Simulation summary

Q: What does HSE06 give for Os₃Ga₂Ge₃ [P4̄n2]?
A: The calculated band gap is 1.52 eV.

Q: What does r2SCAN give for Na₂CdGeO₄ [I4̄2m]?
A: The calculated band gap is 2.41 eV.

Task: estimate the HSE06 result for PbSnF6 [R-3].
Answer: calculated band gap 6.71 eV

Task: estimate the DD-r²SCANH with spin-orbit coupling result for defect chalcopyrite CdAl₂S₄.
Answer: calculated band gap 4.73 eV
Measurements on it find a band gap of 3.82 eV (single crystal, 295 K, transmittance and reflectance).

Task: estimate the PBE result for Ba(IO₃)₂ [C2/c].
Answer: calculated band gap 3.54 eV

Task: estimate the HSE06 result for NaFeS₂ [Cm].
Answer: calculated band gap 1.96 eV

Q: What does HSE06 give for Cs₃Sn₂I₃Cl₄ [I4/mmm]?
A: The calculated band gap is 1.89 eV.

Q: What does optB86b-vdW give for 2H-LiNbSe2 [P63/mmc]?
A: The calculated band gap is 0.61 eV.

Q: What does HSE06 give for HgAsO₃ [P3̄1m]?
A: The calculated band gap is 2.53 eV.

Task: estimate the HSE06+D3 result for Hg₃S₂ [P1̄].
Answer: calculated band gap 0.99 eV

Q: What does r²SCAN+rVV10 give for Co3NiH2 [P4/mmm]?
A: The calculated band gap is 0.00 eV.

Task: estimate the r2SCAN result for Pd3Cu3Al2 [Pn-3m].
Answer: calculated band gap 0.00 eV

Task: estimate the PBEsol result for CaLu₂O₄ [Cmcm].
Answer: calculated band gap 2.88 eV

Q: What does r2SCAN give for Sc₂ZrSi₂ [P4/mbm]?
A: The calculated band gap is 0.00 eV.

Task: estimate the HSE06 result for Hg₂P₂Se₆ [P3̄1c].
Answer: calculated band gap 1.09 eV

Q: What does r²SCAN+rVV10 give for Cu2TcBr6 [R-3]?
A: The calculated band gap is 0.71 eV.

Q: What does HSE06 give for LiZn₂BO₄ [Pmn2₁]?
A: The calculated band gap is 4.86 eV.

Q: What does HSE06 give for AlSiTe [R3̄m]?
A: The calculated band gap is 1.50 eV.

Q: What does r²SCAN+U give for CoGaAl₂O₆ [R3] (non-spin-polarized)?
A: The calculated band gap is 3.31 eV.

Q: What does HSE06 give for Ca2ThI6 [P21/m]?
A: The calculated band gap is 0.83 eV.

Q: What does HSE06 give for LiLuOF2 [Pca21]?
A: The calculated band gap is 6.69 eV.

Task: estimate the r2SCAN result for BiPt₃Se₅ [P31m].
Answer: calculated band gap 0.00 eV

Q: What does HSE06 give for Al2O3 [P-31c]?
A: The calculated band gap is 7.62 eV.
As measured, Al2O3 (phase not stated) has a band gap of 9.2 eV.

Task: estimate the r²SCANh result for Li3BN2 [I41/amd].
Answer: calculated band gap 4.53 eV

Q: What does HSE06 give for ordered Ga₀.₅Al₀.₅N [Pna2₁]?
A: The calculated band gap is 4.41 eV.

Task: estimate the r2SCAN result for Cs₃N₂Br₉ [Imm2].
Answer: calculated band gap 1.51 eV

Q: What does PBE give for BaLaDyMgS₅ [Cmc2₁] (remark: 4f levels left out)?
A: The calculated band gap is 1.43 eV.

Q: What does r2SCAN give for MnV₄N₅ [R3m]?
A: The calculated band gap is 0.00 eV.

Q: What does r²SCAN0 give for double perovskite Cs₂NaLaCl₆?
A: The calculated band gap is 7.62 eV.

Q: What does HSE06 give for Co(IO₃)₃ [R3]?
A: The calculated band gap is 4.01 eV.

Q: What does r²SCAN+rVV10 give for K₃Ca₂Y₃Se₈ [Pm]?
A: The calculated band gap is 1.63 eV.

Task: estimate the HSE06 result for Cs₂LaInCl₆ [Fm3̄m].
Answer: calculated band gap 4.02 eV